compound, symmetry, case, theory, "calculated direct gap Eg,dir [eV]", observed
ZrSe₂, P4₂/nmc, -, DFT-LDA, 0.469, ZrSe2 (P-3m1): smallest direct gap = 1.61 eV
Li₅PS₄Cl₂, Amm2, -, TPSS, 3.063, -
RuFeTe₄, P2/m, +1% strain applied along the [010] axis, HSE06 hybrid DFT, 1.572, -
rock salt LiCl, -, "(001) biaxial strain, ε = -1%", DFT (PBE), 6.244, "unstrained LiCl (NaCl structure, Fm-3m): band gap = 9.3 eV"